Simulation summary

GGA-PBEsol gives Ba substituting for La in La2Ni2Au [Cmmm] (12.5% Ba) a density of states N(E) averaged over approximately E_F ± 0.4 eV of 0.747 states/eV per atom.
OFR2 predicts that Mn₆ZrGe₆ [P6/mmm] has a density of states N(E) averaged over approximately E_F ± 0.4 eV of 0.445 states/eV per atom, a near-E_F spin polarization of 5.63 % and a largest on-site spin moment of 2.159 Bohr magnetons. When Mn6ZrGe6 (P6/mmm) is measured, the ordered moment is 2.15 μB (for Mn, 2 K, neutron powder diffraction).
r²SCAN gives substitutional In on the Mg site (In_Mg) (next to 4 Au, 4 Ir and 6 Mg) in Au₂IrMg₃ [P4/mmm] (site fraction 1/12) (remark: doubtful: the k-mesh, or the interpolation on it, may be too coarse) a density of states N(E) averaged over approximately E_F ± 0.4 eV of 0.258 states/eV per atom.
OFR2 predicts that AlLaGe₂ [P3̄m1] has a density of states N(E) averaged over approximately E_F ± 0.4 eV of 0.353 states/eV per atom.
GGA-PBEsol gives a neutral Pt vacancy (V_Pt) (6-fold site) in Pt₉Mg₂Ca [R3̄m] (supercell of 36 atoms) (remark: doubtful: it relaxed to a cell whose proportions differ from the given one's by over 8%) a density of states N(E) averaged over approximately E_F ± 0.4 eV of 0.664 states/eV per atom.
GGA-PBEsol predicts that Ti4MoIr3 [I4/mmm] has a density of states N(E) averaged over approximately E_F ± 0.4 eV of 0.611 states/eV per atom.
GGA-PBEsol gives substitutional Rh on the Pd site (Rh_Pd) in C11b PdTi₂ (site fraction 1/9) a density of states N(E) averaged over approximately E_F ± 0.4 eV of 0.752 states/eV per atom.
vdW-DF-C09 predicts that neutral Zr on the In site (Zr_In) (12-fold site) in In₅IrZr [P4/mmm] (supercell of 28 atoms) has a density of states N(E) averaged over approximately E_F ± 0.4 eV of 0.475 states/eV per atom.
GGA-PBEsol predicts that a neutral Ba vacancy (V_Ba) in AuAgBa₂As₂ [P6̄m2] (supercell of 24 atoms) has a density of states N(E) averaged over approximately E_F ± 0.4 eV of 0.382 states/eV per atom.
HSE gives Sb substituting for Ge in YPdZnGe2 [I-4m2] (1 in 10) a density of states N(E) averaged over approximately E_F ± 0.4 eV of 0.173 states/eV per atom.
OFR2 gives substitutional Au on the Cr site (Au_Cr) in C15 Cr₂Ta (site fraction 1/16) a density of states N(E) averaged over approximately E_F ± 0.4 eV of 0.996 states/eV per atom.
r²SCAN gives Pt₃FeY₂Si₄ [C222] a density of states N(E) averaged over approximately E_F ± 0.4 eV of 0.377 states/eV per atom.